DFT results

[r2SCAN+rVV10] magnesium indium selenide in No. 166: density = 5.01 g/cm³, energy above competing phases = -12 meV/atom, cohesive energy = 3.47 eV/atom
[r2SCAN+U] ordered K₀.₂₅Na₀.₇₅UO₃ in No. 204: net moment = 0.00 μB per atom
[DD-r2SCANH] beryllium metaphosphate in No. 121: excess of the least direct gap over the band gap by DD-r2SCANH = 0.07 eV
[r2SCAN+rVV10] NiSb2 in Pnnm: volume = 20.9 Å³ per atom [measured: volume = 20.95 Å³/atom (diffraction)]
[r2SCAN] perovskite-type AgFO₂Ti: electronic permittivity by r2SCAN = 6.40
[PBE] AlGeSc in No. 63: volume = 18.2 Å³ per atom
[r2SCAN+rVV10] AsPSSn in No. 31: volume = 23.0 Å³ per atom
[r2SCAN] FLuS in No. 129: electronic permittivity by r2SCAN = 5.46
[r2SCAN+rVV10] niobium tetrafluoride in No. 139: theoretical band gap = 0.94 eV
[r2SCAN] LaCoGe in I41md: energy of formation = -0.52 eV per atom
[r2SCAN] CaCu3Cr4O12 in Im-3: energy of formation = -1.90 eV per atom
[HSE06] Br₃INb in No. 12: theoretical least direct gap = 0.49 eV
[r2SCAN] Au2InAl2 in P-3m1: energy of formation = -0.30 eV per atom
[r2SCAN+rVV10] BaO₄Tb₂ in No. 62: density = 7.90 g/cm³, energy above competing phases = -41 meV/atom
[PBEsol+DMFT at 600 K] AuBaO₅Ru in No. 74, double counting: following, kelvin: 600: magnetic ions' share of the states at the poorer edge of the gap by DMFT, taken as 0 if there is no gap or a wide band sets it = 0.0 %
[r2SCAN+rVV10] CoCsI₄Na in No. 4: density = 4.31 g/cm³, energy above competing phases = 16 meV/atom, cohesive energy = 2.86 eV/atom
[r2SCAN linear response, mean field] CCo₃Mn in No. 221, transition: Curie: mean-field Curie temperature by linear response = 1174 K
[PBE] Br₂H₄Mn₅O₈ in No. 8: density = 3.40 g/cm³, cohesive energy = 4.25 eV/atom
[HSE06] Ba₃O₅Pd₂ in No. 71: theoretical least direct gap = 1.56 eV
[r2SCAN] TmRh3Si2 in Imma: density = 9.53 g/cm³, energy above competing phases = -28 meV/atom, states at Fermi level = 0.15 per eV per atom
[r2SCAN+U+rVV10] BaMnF4 in Cmc21: energy of formation = -3.58 eV per atom
[r2SCAN] CCa₂N₂Te in No. 10: electronic permittivity by r2SCAN = 4.47
[r2SCAN] CuNa₄NiS₄ in No. 2: largest atomic moment = 1.32 μB, magnetisation = 0.00 T, lead of parallel spins over the best other order = -36 meV per magnetic atom
[r2SCAN+U] CeO₆Sc₂Y in No. 11: volume = 12.7 Å³ per atom